{"formula": "zinc-blende hafnium carbide", "xc": "DFT-PBE", "theoretical smallest valence-to-conduction band gap at the same k-point [eV]": 0.296}
{"formula": "Rh", "sg": "Fm-3m", "experimental value": "shear modulus = 147 GPa (fcc, 298 K, annealed), Young's modulus = 379 GPa (293 K, low reliability), C11 = 413 GPa (single crystal), C12 = 194 GPa (single crystal)", "xc": "DFT (LDA)", "density of electronic states g(E) within roughly 0.2 eV on either side of the Fermi level [states/eV per atom]": 1.236, "⟨v_F⟩ [10⁵ m/s]": 6.351, "G_VRH [GPa]": 184.2, "isotropic Young's modulus in the Voigt–Reuss–Hill (VRH) scheme [GPa]": 464.4, "c11 [GPa]": 502.4, "c12 [GPa]": 234.1}
{"formula": "potassium tetrafluorogallate (KGaF4)", "sg": "No. 140", "xc": "PBEsol+D3(BJ)", "remark": "doubtful: it includes the strain energy of another functional's geometry", "formation energy from the elements [eV per atom]": -2.58}
{"formula": "TiTa5Ru6", "sg": "No. 10", "xc": "DFT (r2SCAN)", "smallest first-neighbour distance of ruthenium [angstrom]": 2.583, "longest Ru bond length in the first coordination shell [angstrom]": 3.076}
{"formula": "Pb2HfTiO6", "sg": "No. 87", "case": "under biaxial strain of -2.25% in the (001) plane", "xc": "DFT-PBEsol", "theoretical smallest valence-to-conduction band gap at the same k-point [eV]": 2.140}
{"formula": "lanthanum ferrite (LaFeO3)", "sg": "No. 221", "case": "under an applied pressure of 3 GPa", "experimental value": "LaFeO3 (Pnma) at ambient pressure: ordered moment = 4.65 μB (for Fe, 43 K, neutron powder diffraction)", "xc": "WC", "density of electronic states g(E) within roughly 0.2 eV on either side of the Fermi level [states/eV per atom]": 0.440, "spin polarisation of the electronic states near the Fermi level [%]": -58.23, "largest local magnetic moment (spin contribution) [μB]": 2.575}
{"formula": "Cr4MoN5", "sg": "P-6m2", "xc": "DFT-PBEsol", "formation energy from the elements [eV per atom]": -0.68}
{"formula": "InFeO3", "sg": "No. 161", "case": "ferromagnetic order", "xc": "DFT (r2SCAN)", "remark": "doubtful: it includes the strain energy of another functional's geometry", "formation energy from the elements [eV per atom]": -1.46}
{"formula": "Zn2TeS", "sg": "No. 115", "xc": "hybrid DFT (HSE06)", "theoretical smallest valence-to-conduction band gap at the same k-point [eV]": 1.958}
{"formula": "LaScB2S6", "sg": "No. 148", "xc": "MACE-MPA-0 (machine-learned potential)", "formation energy from the elements [eV per atom]": -1.15}
{"formula": "Ba3HfTi2O9", "sg": "No. 25", "xc": "DFT-PBE", "volume [Å³/atom]": 13.8}
{"formula": "Au4PbSnP4", "sg": "Amm2", "case": "at 4 GPa", "xc": "vdW-DF-cx", "electronic density of states at the Fermi level N(E_F) [states/eV per atom]": 0.344}